Simulation summary

## TlOs2O2Br4 (Cmmm, #65)
r2SCAN+rVV10 results
bulk elastic modulus: 56 GPa

## Mg2Rh3B2 (Cmmm, #65)
DFT-r2SCAN results
bulk elastic modulus: 135 GPa

## Mo4O11F (Pc, #7)
r2SCAN+U results
bulk elastic modulus: 35 GPa

## Ba2YGaO5 (P21/c, #14)
DFT-r2SCAN results
bulk elastic modulus: 81 GPa

## LiNbO2 (P63/mmc)
r2SCAN+rVV10 results
bulk elastic modulus: 171 GPa

## thorium(IV) sulfide (ThS2) (P63/mmc, #194)
r2SCAN+D4 results
bulk elastic modulus: 31 GPa
lab value: ThS2 (Pnma): bulk modulus 195 GPa

## digallium pentatelluride (Ga2Te5) (P21/c, #14)
r2SCAN+rVV10 results
bulk elastic modulus: 24 GPa

## zirconium tungstate (ZrW2O8) (C2/m, #12)
DFT-r2SCAN results
bulk elastic modulus: 21 GPa
lab value: ZrW2O8 (P213): bulk modulus 104.3 GPa (0 K, resonant ultrasound)

## Mg3Hf2N4 (R-3m, #166)
DFT-PBEsol results
bulk elastic modulus: 144 GPa

## LuFeCoSi2 (I-4m2, #119)
DFT-r2SCAN results
bulk elastic modulus: 165 GPa

## Sc12Hf4N15 (Im-3m, #229)
DFT-r2SCAN results
bulk elastic modulus: 220 GPa

## Zr2Ti2Nb5Pb (P4/mmm, #123)
DFT-PBEsol results
bulk elastic modulus: 134 GPa

## KZn4As2P (P4/mmm)
DFT-r2SCAN results
bulk elastic modulus: 40 GPa

## Ta2Nb6O (I4/mmm, #139)
DFT-r2SCAN results
bulk elastic modulus: 203 GPa

## VMoH4 (P4/mmm, #123)
DFT-r2SCAN results
bulk elastic modulus: 157 GPa

## Li2In2AlGe2As (Cmc21, #36)
DFT-r2SCAN results
bulk elastic modulus: 53 GPa

## IrPS (P213, #198)
r2SCAN+rVV10 results
bulk elastic modulus: 210 GPa

## TiO (P-62m)
DFT-PBEsol results
bulk elastic modulus: 238 GPa

## K4Pt3S5 (P63/mcm, #193)
DFT-r2SCAN results
bulk elastic modulus: 30 GPa

## K2CuAuS4 (Amm2)
DFT-r2SCAN results
bulk elastic modulus: 21 GPa

## Tl2InGaTe4 (I-42m, #121)
r2SCAN+rVV10 results
bulk elastic modulus: 28 GPa

## Sr3HgHf2Zr2O12 (R-3, #148)
DFT-r2SCAN results
bulk elastic modulus: 170 GPa

## ferrous oxide (FeO) (Ama2, #40)
r2SCAN+U results
bulk elastic modulus: 133 GPa
lab value: FeO (wüstite, Fm-3m): bulk modulus 153 GPa (298 K, isothermal, K' fixed at 4)

## zirconium sesquioxide (Zr2O3) (P-4m2, #115)
DFT-r2SCAN results
bulk elastic modulus: 247 GPa